DFT results

According to r²SCAN+rVV10, trigonal Ni₂MoSe₅ in P312, #149 has a ΔHf of -0.43 eV/atom.
At the DFT-r2SCAN level, B1 lithium fluoride shows a ΔHf of -3.17 eV/atom. Experiment gives it a formation enthalpy of -616.9 kJ/mol (298 K, NIST-JANAF thermochemical tables).